1. GaIn6As7 (R3m), +1% biaxial strain in the (0001) plane: DFT (PBE) a-axis length 4.379 angstrom, unit-cell edge length c 73.91 angstrom, mass density 5.207 g/cc, average nearest-neighbor distance 2.649 angstrom, minimum first-shell distance around In 2.677 angstrom, longest In–X distance (X = first-shell neighbor) 2.686 angstrom
2. HfTiI8 (C2): DFT (PBE) (remark: doubtful: it includes the strain energy of another functional's geometry) formation energy from the elements -1.00 eV per atom
3. Sn2GeTe3 (P-3m1): DFT (PBE) (remark: doubtful: the gap is so narrow that the bands may be crossed or inverted) calculated direct band gap 0.122 eV
4. alpha-LiAlO2 (R-3m), +1% biaxial strain in the (11-20) plane: HSE06@PBE calculated direct band gap 8.597 eV
5. SnMgSi2O7 (C2), on the lattice of CdSnSi2O7: PBE0 calculated direct band gap 5.389 eV
6. alpha-Si3N4 (P31c): PBE+D3(BJ) (remark: doubtful: it includes the strain energy of another functional's geometry) formation energy from the elements -1.31 eV per atom [measured: formation enthalpy = -828.7 kJ/mol (powder, 298.15 K, fluorine combustion calorimetry)]
7. Mg4SSeTe2 (R3m): DFT (PBE) formation energy from the elements -1.06 eV per atom
8. Al3GaO6 (R3), -1% uniaxial strain along [0001]: DFT (PBE) strain energy 1.143 meV per atom, longitudinal stress in uniaxial tension (+) or compression (−) -3.734 GPa
9. Pt6NiGe (P4/mmm): DFT (PBEsol) cell volume per atom 14.5 Å³ per atom
10. ZnHgMgS3 (P3m1): DFT (PBEsol) a-axis length 3.971 angstrom, unit-cell edge length c 9.815 angstrom, mass density 4.788 g/cc, average nearest-neighbor distance 2.403 angstrom, minimum first-shell distance around Mg 2.434 angstrom, longest Mg–X distance (X = first-shell neighbor) 2.435 angstrom
11. Zn5Hg3S8 (P3m1): AM05 directionally averaged hole effective mass (harmonic mean) 0.370 m_e
12. hcp Ru (P63/mmc): GFN1-xTB (tight binding) cell volume per atom 14.1 Å³ per atom [measured: volume = 13.55 Å³/atom (diffraction)]
13. ZrHf3O8 (I-42m): HSE03 (remark: doubtful: it includes the strain energy of another functional's geometry) relative energy vs. P-4m2 ordering 0.614 meV per atom
14. BaSrHf2O6 (P4/mmm), -0.75% biaxial strain in the (001) plane: DFT (PBEsol) mean biaxial stress (tension positive) -3.199 GPa
15. Ta2V2CN3 (P3m1): DFT (PBE) mass density 10.92 g/cc, average nearest-neighbor distance 2.119 angstrom, a-axis length 2.919 angstrom, unit-cell edge length c 10.68 angstrom, mean bond length between the V site and its 6 nearest neighbours 2.108 angstrom
16. Li2HOCl (Pnma), -1.2% biaxial strain in the (001) plane: HSE06@PBE calculated direct band gap 7.013 eV
17. VMo3SeTe7, sheet: PBE+D3(BJ) (remark: doubtful) work function φ 4.44 eV
18. Zn4Te3Se (P-43m): PET-MAD-S 1.6 (machine-learned potential) modulus of rigidity (Hill average) 24.94 GPa, E_VRH 64.03 GPa, C11 70.79 GPa, C12 38.69 GPa, C44 33.51 GPa
19. Sn2Cu3Ag3 (Pm), +1.5% shear strain between [010] and [100]: DFT (PBEsol) calculated band gap Eg 0.00 eV
20. In4BSb5 (R3m): PET-OMat-S (machine-learned potential) modulus of rigidity (Hill average) 16.99 GPa, E_VRH 44.93 GPa, C11 61.39 GPa, C12 33.32 GPa, C13 26.30 GPa, C33 85.12 GPa
21. Ti3HfO8 (C2/m), +1% biaxial strain in the (100) plane: DFT (PBEsol) a-axis length 9.162 angstrom, unit-cell edge length b 6.105 angstrom, unit-cell edge length c 4.713 angstrom, mass density 5.670 g/cc, average nearest-neighbor distance 1.970 angstrom, minimum first-shell distance around Hf 2.072 angstrom
22. cubic perovskite CaHfO3 (Pm-3m): AM05 cell volume per atom 13.5 Å³ per atom
23. TaW2N3 (P-6m2): DFT (PBE) calculated band gap Eg 0.00 eV
24. SnZrHfTe6 (P3m1): r²SCAN+D3(BJ) mass density 6.748 g/cc, average nearest-neighbor distance 2.908 angstrom, a-axis length 4.021 angstrom, unit-cell edge length c 20.28 angstrom, mean bond length between the Te site and its 3 nearest neighbours 2.908 angstrom
25. InAuNCl (R3m): optB88-vdW formation energy from the elements 0.04 eV per atom
26. Bi2Te (P4/nmm): SCAN DOS within ~0.2 eV of EF 0.582 states/eV per atom
27. Ni2TlYF8 (I422): PBE+U a-axis length 5.951 angstrom, unit-cell edge length c 10.27 angstrom
28. CdSnO2 (P4mm), on the lattice of SnZnO2: HSE06@PBE calculated direct band gap 1.558 eV
29. Mo2VCsO8 (P-3m1): HSE03 calculated band gap Eg 0.00 eV
30. Ru4SbP (P4mm): DFT (PBEsol) calculated band gap Eg 0.00 eV
31. AlFeBi2O6 (R3), -1% uniaxial strain along [0001]: MACE-MPA-0 (machine-learned potential) (remark: not the ground state) cell volume per atom 12.3 Å³ per atom
32. Ni3PtSi4 (Pmc21), -2% uniaxial strain along [100]: SevenNet-l3i5 (machine-learned potential) cell volume per atom 12.8 Å³ per atom